DFT results

Compound, Symmetry, System, Theory, Remark, Result, expt.
alpha-MoSi2, I4/mmm, -, GGA-PBE, -, DOS(E_F) 0.085 states/eV per atom, -
alpha-sodium ferrite, -, -, optB86b-vdW, not the ground state, DOS(E_F) 0.809 states/eV per atom; average electron speed at the Fermi level 1.185 10⁵ m/s; degree of spin polarisation around E_F 9.31 %; maximum local spin moment 3.850 Bohr magnetons, "NaFeO2 (β, Pna21): ordered moment 4.2 μB (for Fe, 290 K)"
PbSiGe2, P3m1, +1.5% biaxial strain in the (0001) plane, GGA-PBE, -, DOS(E_F) 0.255 states/eV per atom; E(ε) − E(0) 3.583 meV/atom; average in-plane stress (tensile positive) 1.430 GPa, -
vanadium disulfide (VS2), No. 164, +1.2% isotropic strain within the (0001) plane, LDA, -, DOS(E_F) 0.748 states/eV per atom; average electron speed at the Fermi level 3.295 10⁵ m/s; average in-plane stress (tensile positive) 2.783 GPa, -
Ni4GeSi3, Pm, -, r²SCAN, doubtful, DOS(E_F) 0.241 states/eV per atom, -
AuC2GaMn6, No. 123, -, GGA-PBE, doubtful, DOS(E_F) 0.623 states/eV per atom; degree of spin polarisation around E_F -55.05 %, -
HfMg2NbO6, No. 123, -, GGA-PBE, -, DOS(E_F) 0.239 states/eV per atom, -
AgCoInPd, No. 216, under 4 GPa pressure, SCAN, -, DOS(E_F) 1.977 states/eV per atom; average electron speed at the Fermi level 1.519 10⁵ m/s; degree of spin polarisation around E_F -85.38 %; maximum local spin moment 1.935 Bohr magnetons, -
Ga4LaPt4Y, No. 99, under 12 GPa pressure, GGA-PBEsol, doubtful, DOS(E_F) 0.565 states/eV per atom, -
Ag4Lu3Sc, No. 229, -, vdW-DF2, -, DOS(E_F) 0.642 states/eV per atom, -
mercury telluride (HgTe), No. 225, using the PbTe cell parameters, LDA, -, DOS(E_F) 0.770 states/eV per atom; average electron speed at the Fermi level 6.443 10⁵ m/s, -
MoReSe4, No. 187, -, r²SCAN, -, DOS(E_F) 0.439 states/eV per atom; degree of spin polarisation around E_F 96.82 %; maximum local spin moment 0.789 Bohr magnetons, -
NiPdSn2, No. 31, -, GGA-PBE, -, DOS(E_F) 0.257 states/eV per atom, -
SiPb, Fm-3m, -, r²SCAN, -, DOS(E_F) 0.566 states/eV per atom; average electron speed at the Fermi level 13.54 10⁵ m/s, -
gray tin (tin), -, -, GGA-PBEsol, -, DOS(E_F) 0.065 states/eV per atom, -
O4TaTi, No. 65, -, GGA-PBE, -, DOS(E_F) 0.528 states/eV per atom; degree of spin polarisation around E_F 66.25 %; maximum local spin moment 0.508 Bohr magnetons; energy difference ΔE with respect to the Cmc21 phase -141.7 meV/atom, -
CNTiW, No. 164, -0.75% isotropic strain within the (0001) plane, r²SCAN, -, DOS(E_F) 0.685 states/eV per atom, -
Ga2NiRu, No. 123, -, GGA-PBEsol, -, DOS(E_F) 0.341 states/eV per atom; average electron speed at the Fermi level 5.533 10⁵ m/s, -
Au, Im-3m, -, GGA-PBEsol, -, DOS(E_F) 0.286 states/eV per atom; average electron speed at the Fermi level 14.07 10⁵ m/s; elastic stiffness coefficient c11 168.1 GPa; elastic stiffness coefficient c12 178.2 GPa; elastic stiffness coefficient c44 72.51 GPa, -
gallium phosphide (GaP), No. 107, under 1.5 GPa pressure, LDA, -, DOS(E_F) 0.358 states/eV per atom; average electron speed at the Fermi level 8.658 10⁵ m/s, -
TaNiAl2, I-4m2, -, vdW-DF-C09, -, DOS(E_F) 0.755 states/eV per atom; average electron speed at the Fermi level 3.300 10⁵ m/s, -
Ge2Sn3Si3, R3m, at 1 GPa, PBE+D3(BJ), -, DOS(E_F) 0.028 states/eV per atom, -
AlAs2CuSn, No. 47, -, GGA-PBE, doubtful, DOS(E_F) 0.480 states/eV per atom, -
Si4Ge3C, P-43m, -1.5% uniaxial strain along [111], GGA-PBEsol, -, DOS(E_F) 0.058 states/eV per atom, -
NiAs-type PtSn, P63/mmc, -, GGA-PBEsol, -, DOS(E_F) 0.368 states/eV per atom; average electron speed at the Fermi level 9.801 10⁵ m/s, -
CdAuSb, P4/nmm, -, TPSS, -, DOS(E_F) 0.268 states/eV per atom, -
rock-salt TiN, Fm-3m, -, GGA-PBEsol, -, DOS(E_F) 0.411 states/eV per atom; average electron speed at the Fermi level 7.285 10⁵ m/s; polycrystalline shear modulus in the Voigt-Reuss-Hill approximation 204.3 GPa; Young's modulus E in the Hill approximation 499.8 GPa; elastic stiffness coefficient c11 649.0 GPa; elastic stiffness coefficient c12 126.9 GPa, "shear modulus 192 GPa (cubic), Young's modulus 440 GPa, C11 631 GPa (cubic), C12 165 GPa (cubic)"
ScN, Fm-3m, at 9 GPa, GGA-PBEsol, -, DOS(E_F) 0.030 states/eV per atom, -
GeNi2Si, No. 11, under 2 GPa pressure, GGA-PBE, -, DOS(E_F) 0.262 states/eV per atom, -
iron monoboride (FeB), No. 63, -, GGA-PBE, -, DOS(E_F) 0.772 states/eV per atom; average electron speed at the Fermi level 2.935 10⁵ m/s; degree of spin polarisation around E_F -41.57 %; maximum local spin moment 1.385 Bohr magnetons, "FeB (Pnma): ordered moment 1.1 μB (for Fe, 4 K, magnetisation)"
NaCl-type cupric oxide, -, under 4 GPa pressure, r²SCAN, -, DOS(E_F) 0.702 states/eV per atom; average electron speed at the Fermi level 4.794 10⁵ m/s, -
AsCuH4, No. 65, under 4 GPa pressure, optB86b-vdW, -, DOS(E_F) 0.188 states/eV per atom, -